Simulation summary

PET-OMAD-S (machine-learned potential) run on AlInGaSb3 (P1) finished: average volume per atom = 30.6 Å^3/atom
GGA-PBE run on WC-type niobium(III) nitride, neutral nitrogen vacancy (V(N)), 36-atom simulation cell finished: mean outward relaxation of the nearest neighbours around the defect = 0.013 angstrom, displacement d_max of the most displaced host atom = 0.018 angstrom
MACE-MPA-0 (machine-learned potential) run on Pb5S4Se (R-3m) finished: ΔEf = -0.55 eV/atom
GGA-PBE run on AgCo (#129), (110) face, thickness t = 7.7 Å finished: WF = 4.23 eV
GGA-PBEsol run on Cd8Se7Te (#1), neutral cadmium vacancy (V(Cd)) (site 7 of 8), 32-atom host supercell, chemical potentials taken from the elemental phases (remark: doubtful: it includes the strain energy of another functional's geometry) finished: ΔEf = 3.53 eV
r²SCAN run on Mo2Si4WZr (#25), silver-for-tungsten substitution (Ag(W)), 1 in every 4 substituted finished: substitutional energy = 0.93 eV
MACE-MPA-0 (machine-learned potential) run on RuIr3O8 (Cmmm), neutral Ir vacancy (site 2 of 2), 24-atom cell, from the pure elements finished: ΔEf = 2.46 eV
HSEsol run on MgO4Zn3 (#160), (11-20) face, thickness t = 4.8 Å finished: calculated minimum direct band gap = 3.390 eV; vs experiment: Mg0.25Zn0.75O (alloy, wurtzite, P63mc): band gap = 3.8 eV (film, 300 K, optical absorption)
HSE06@PBE run on alpha-quartz GeO2 (P3221), (0001) surface, 9.5 Å film finished: ionization potential = 9.60 eV
DFT-LDA run on CdSnAs2 (cadmium tin diarsenide) (#166), (11-20) face, thickness t = 8.0 Å finished: WF = 4.92 eV
GGA-PBEsol run on Ru (elemental ruthenium), (0001) face, thickness t = 4.3 Å finished: surface energy γ = 2.94 J/m2
GGA-PBE run on NiPt4Si5 (#156), aluminum-for-silicon substitution (Al(Si)) (site 2 of 5), 20% Al-doped finished: density of states within about 0.4 eV of the Fermi energy = 0.373 states/eV per atom
GGA-PBE run on NiAs-type chromium monoantimonide (#194), (10-10) face, thickness t = 3.5 Å (remark: doubtful: a reported test of magnetic order or of stability may not show what is said of it) finished: total magnetic moment per atom = 1.54 μB/atom
PET-OMat-S (machine-learned potential) run on CNTiZr (#99), chlorine-for-carbon substitution (Cl(C)) (next to 5 Ti and 1 Zr), 1 in every 8 substituted finished: substitutional energy = 0.61 eV
MACE-MPA-0 (machine-learned potential) run on BeCGeTe (#24), neutral beryllium vacancy (V(Be)), +3% biaxial strain in the (010) plane of the ordered structure, 32-atom supercell, referenced to the pure elements finished: ΔEf = 1.32 eV
GGA-PBEsol run on CoCu (#187), (11-20) face, thickness t = 7.5 Å finished: WF = 4.17 eV